First-principles data

Pb3CdS4 (R-3m, rhombohedral) / PBEsol / ΔH_f: -0.55 eV atom⁻¹
ordered Sn0.5Si1.5O3 (R3, rhombohedral), R3-ordered, unlike-pair fraction 50% / rev-vdW-DF2 / ΔH_f: -2.06 eV atom⁻¹
Hf4BP3 (Pm-3m, cubic) / PBEsol / ΔH_f: -1.11 eV atom⁻¹
TiNi5 (C2/m, monoclinic) / r2SCAN / ΔH_f: -0.25 eV atom⁻¹
Li2ThBi2 (P-3m1, trigonal) / r²SCAN+SOC / ΔH_f: -0.72 eV atom⁻¹
FeCu (P4/mmm) / HSE06 (remark: doubtful: it includes the strain energy of another functional's geometry) / ΔH_f: 0.15 eV atom⁻¹ [experiment: FeCu (alloy, Fm-3m): formation enthalpy = 0.1347 eV/atom (DSC heat of decomposition into Fe and Cu)]
La3RuGa (Fmmm) / PET-OMat-S (machine-learned potential) / ΔH_f: -0.37 eV atom⁻¹
GaYN2 (P-3m1) / MACE-MPA-0+D3(BJ) (machine-learned potential) / ΔH_f: -0.93 eV atom⁻¹
Fe7Mn (Pmmm, orthorhombic) / OFR2 (remark: doubtful: it includes the strain energy of another functional's geometry) / ΔH_f: 0.12 eV atom⁻¹
V2Co3 (Cmcm, orthorhombic) / PET-OMat-S (machine-learned potential) / ΔH_f: -0.12 eV atom⁻¹
Mg4Ta2O9 (P321, trigonal) / r2SCAN (remark: doubtful: it includes the strain energy of another functional's geometry) / ΔH_f: -3.01 eV atom⁻¹
Sr2SnO4 (Cmce) / RPA@r²SCAN (remark: doubtful: it includes the strain energy of another functional's geometry) / ΔH_f: -2.70 eV atom⁻¹
Nb2Ti4Ta3 (P-3m1) / LDA (remark: doubtful: it includes the strain energy of another functional's geometry) / ΔH_f: 0.06 eV atom⁻¹
ordered PbS0.625Se0.375 (Cm, monoclinic), Cm-ordered, unlike-pair fraction 50% / PBEsol / ΔH_f: -0.54 eV atom⁻¹
Ag2HgGeSe4 (Pmn2_1, orthorhombic) / r2SCAN / ΔH_f: -0.25 eV atom⁻¹
Hf4AuCu2Ga (R-3m) / SOGGA / ΔH_f: -0.28 eV atom⁻¹